Calculated properties

alpha-InCuSe2
functional: r²SCAN
shear modulus: 23 GPa
Young's modulus: 62 GPa
observed: shear modulus 21.81 GPa (polycrystal, 295 K, from pulse-echo speeds of sound), Young's modulus 68.8 GPa (chalcopyrite, ultrasound)

Hg2Zn2TeSe3 (space group C2)
functional: r2SCAN+rVV10
shear modulus: 20 GPa
Young's modulus: 53 GPa

(C4H3O2N2F)(C2H3OF3) (space group P21)
functional: r2SCAN+rVV10
shear modulus: 7 GPa
Young's modulus: 18 GPa

LuNaO2 (space group R-3m)
functional: r²SCAN
shear modulus: 66 GPa
Young's modulus: 163 GPa

VO2(B) (space group C2/m)
functional: r2SCAN+U
shear modulus: 63 GPa
Young's modulus: 169 GPa

Ba4Ag2O7 (space group P21/c)
functional: r2SCAN+U
shear modulus: 40 GPa
Young's modulus: 104 GPa

huntite-type ErFe3B4O12 (space group R32)
functional: r2SCAN+U
shear modulus: 63 GPa
Young's modulus: 169 GPa

Ba3Si2B6O16 (space group P-1)
functional: r2SCAN+rVV10
shear modulus: 54 GPa
Young's modulus: 136 GPa

MgTi2O4 (space group Cc)
functional: r2SCAN+U
shear modulus: 76 GPa
Young's modulus: 197 GPa

Y2Ba3O6 (space group I4/mmm)
functional: r²SCAN
shear modulus: 37 GPa
Young's modulus: 99 GPa

OsTi3B4 (space group Amm2)
functional: GGA-PBEsol
shear modulus: 186 GPa
Young's modulus: 451 GPa

Sr2CaAs2 (space group Ibam)
functional: r2SCAN+rVV10
shear modulus: 20 GPa
Young's modulus: 52 GPa